DFT results

| formula | symmetry | system | theory | remark | formation energy from the elements [eV atom⁻¹] | measured |
|---|---|---|---|---|---|---|
| V2MnBr6 | C2/m | ultrathin sheet, thickness 1 layer | r2SCAN | not the ground state; doubtful: it includes the strain energy of another functional's geometry | -1.39 | - |
| PdPb2 | I4/mcm | - | LDA | doubtful: it includes the strain energy of another functional's geometry | -0.21 | - |
| PtGeTe | Pca21 | - | PET-MAD-S 1.6 (machine-learned potential) | - | -0.50 | - |
| HfZr3Pd4Ge4 | Pm | - | PBEsol | - | -0.96 | - |
| Cs4CrSeS3 | Cm | - | PBEsol | - | -1.00 | - |
| Pt5Pd | P4/mmm | - | LDA | doubtful: it includes the strain energy of another functional's geometry | 0.01 | - |
| CaAuGa | Imm2 | - | PBEsol | - | -0.73 | - |
| CsKNaP | P-3m1 | - | r2SCAN | - | -0.39 | - |
| BaCaMg2P2H2 | Imma | - | AM05 | doubtful: it includes the strain energy of another functional's geometry | -0.79 | - |
| ordered WS1.5Te0.5 | C2/m | - | rVV10 | - | -0.64 | - |
| CsLiMgS2 | I-4m2 | - | PET-OMAD-S (machine-learned potential) | - | -1.41 | - |
| RbK3C4O4 | Amm2 | - | SCAN | doubtful: it includes the strain energy of another functional's geometry | -0.97 | - |
| ordered Mo0.75W0.25O3 | Cm | - | vdW-DF-C09 | doubtful: it includes the strain energy of another functional's geometry | -2.13 | - |
| V4CuTe8 | F-43m | - | HSE06 | doubtful: it includes the strain energy of another functional's geometry | -0.56 | - |
| ScPdCu3Ni | R3m | - | optPBE-vdW | - | -0.37 | - |
| NaBa3SrTa3O12 | R-3m | - | r2SCAN | - | -3.17 | - |
| CuGa4Al | I4/mcm | - | PBEsol | - | -0.06 | - |
| W3Mo2S7Se3 | Cm | - | vdW-DF3-opt2 | doubtful: it includes the strain energy of another functional's geometry | -0.89 | - |
| Cu3In | I4/mmm | - | r2SCAN+SOC | doubtful: it includes the strain energy of another functional's geometry | 0.01 | - |
| CoNiCu4 | Cm | - | r2SCAN | - | 0.10 | - |
| In3Au2P5 | C2/m | - | TM | doubtful: it includes the strain energy of another functional's geometry | 0.11 | - |
| Hf4GaSnN2 | P-6m2 | - | r2SCAN | - | -1.15 | - |
| ordered Ta0.75Nb0.25Zn | I4mm | - | HSE06 | - | 0.17 | - |
| alpha-silicon nitride | P31c | - | SOGGA | - | -1.26 | formation enthalpy = -828.7 kJ/mol (powder, 298.15 K, fluorine combustion calorimetry) |